Simulation summary

Compound	Space group	System	Method	Remark	Result	observed
WMo	No. 40	-	PBEsol	-	V/N 15.8 Å³/atom	-
ScAlN2	No. 166	-	rev-vdW-DF2	doubtful: it includes the strain energy of another functional's geometry	relative energy vs. the R-3m ordering with 25% heteroatomic pairs -2.964 meV per atom	-
hcp iridium	No. 194	at 20 GPa	PET-OMat-S (machine-learned potential)	-	min. optical phonon freq. at Γ (imag. as negative) 125.1 cm⁻¹	-
PdTe2	P-3m1	at 8 GPa	LAK	-	calculated bandgap energy 0.00 eV	PdTe2 (P-3m1) at ambient pressure: band gap 0 eV (a metal, no gap)
Zr2S3Se	No. 156	-	PBE+D3(BJ)	-	ΔHf -1.60 eV atom⁻¹	-
Co3Ni2Si10	C2/m	-	LDA	-	a-axis length 12.42 Å; unit-cell edge length b 3.742 Å; cell parameter along the c axis 9.157 Å; mass per unit volume 5.162 g/cc; average nearest-neighbor distance ⟨dNN⟩ 2.275 Å; β angle of the conventional unit cell 119.6 degrees	-
ScTaO4	P21/c	-	RPBE	-	conduction-band effective mass 1.44 m₀	-
MgZn5S6	P3m1	on the lattice of CdZn5S6	PBE0@PBE	-	calculated bandgap energy 4.14 eV	-
YNi3	No. 221	-	PBEsol	without LO-TO splitting	highest phonon wavenumber at q = 0 (without LO–TO splitting) 242 cm⁻¹	-
WMoTe4	No. 11	-	PBE+D3(BJ)	-	a-axis length 6.302 Å; unit-cell edge length b 3.481 Å; cell parameter along the c axis 13.40 Å; mass per unit volume 8.948 g/cc; average nearest-neighbor distance ⟨dNN⟩ 2.738 Å; β angle of the conventional unit cell 93.94 degrees	-
WReO6	No. 51	+2% uniaxial strain along [100]	PET-OMAD-S (machine-learned potential)	-	E(ε) − E(0) 3.733 meV per atom; uniaxial stress σ (positive in tension) 4.503 GPa	-
Pd2GeSi	No. 8	on the lattice of Ni2GeSi	PBEsol	-	density of states within about 0.4 eV of the Fermi energy 0.200 states/eV per atom	-
Rb2CuMnF6	Fm-3m	-	r²SCAN	-	highest spin moment of any atom 4.400 Bohr magnetons	-
Z-phase NbCrN	-	-1.5% biaxial strain in the (001) plane	PET-MAD-S 1.6 (machine-learned potential)	-	min. optical phonon freq. at Γ (imag. as negative) 140.8 cm⁻¹	-
cubic BaTiO3	Pm-3m	at 4 GPa, started as Pm-3m	r²SCAN	-	incompressibility 199 GPa	BaTiO3 (cubic perovskite, Pm-3m) at ambient pressure: bulk modulus 200 GPa
NbSbI	P-6m2	-	rev-vdW-DF2	-	V/N 25.5 Å³/atom	-
Ge4SSe2Te	No. 6	-1.5% uniaxial strain along [100]	LDA	-	V/N 22.4 Å³/atom	-
Bi2Sb2P3I3	No. 8	-	r²SCAN	-	density of states within about 0.2 eV of the Fermi energy 0.287 states/eV per atom	-
Ge3As4	I-43d	-	mBJ	-	calculated bandgap energy 0.00 eV	-
NbW3S4Se4	No. 6	+0.75% uniaxial strain along [010]	PBE+D3(BJ)	-	density of states within about 0.4 eV of the Fermi energy 0.251 states/eV per atom; E(ε) − E(0) 0.606 meV per atom; uniaxial stress σ (positive in tension) 1.441 GPa	-
Ni3In3Sn2	No. 6	on the lattice of Ni3Ag3Sn2	SCAN	-	density of states within about 0.2 eV of the Fermi energy 0.424 states/eV per atom	-
silicon dioxide	No. 63	-	r²SCAN	-	conduction-band effective mass 0.63 m₀	SiO2 (amorphous): electron mass 0.5 m_e (film, tunnelling effective mass, thermally grown thin oxide, Fowler-Nordheim tunnelling)
ZrSi2O6	No. 21	-	rev-vdW-DF2	doubtful: it includes the strain energy of another functional's geometry	ΔHf -3.04 eV atom⁻¹	-
Pb4C3Ge	No. 156	-	rev-vdW-DF2	-	mass per unit volume 8.874 g/cc; average nearest-neighbor distance ⟨dNN⟩ 2.375 Å; a-axis length 3.885 Å; cell parameter along the c axis 13.42 Å; mean first-shell distance ⟨R⟩ for the Pb site 2.346 Å	-